Computed values

When PtS2 (P-3m1) is measured, the volume is 18.26 Å³/atom (diffraction). According to r²SCAN+D3(BJ), 1T-platinum disulphide has an atomic volume of 18.5 Å^3/atom. According to r²SCAN, YCo3Ni2 (space group P6/mmm) (all spins aligned parallel) (remark: doubtful) has an atomic volume of 13.7 Å^3/atom. According to MACE-MPA-0 (machine-learned potential), Ti4RuPt (space group P4/mmm) has an atomic volume of 15.6 Å^3/atom. At the PBEsol level, AlWN3 (space group Pmc21) shows an atomic volume of 12.4 Å^3/atom.